manganese metasilicate in R3c, no. 161, at 2.5 GPa by MACE-MPA-0 (machine-learned potential) -> volume per atom 9.0 A^3/atom; vs experiment: MnSiO3 (P-1) at ambient pressure: volume 11.60 Å³/atom (diffraction)
MgHg₂O₃ in Cmc2₁, no. 36 by DFT-PBE -> volume per atom 16.2 A^3/atom
Sn2TeS in P4/mmm by DFT (LDA) -> volume per atom 27.1 A^3/atom
orthorhombic silicon diselenide by PBE+D3(BJ) -> calculated band gap 1.46 eV; vs experiment: SiSe2 (phase not stated): band gap 2.4 eV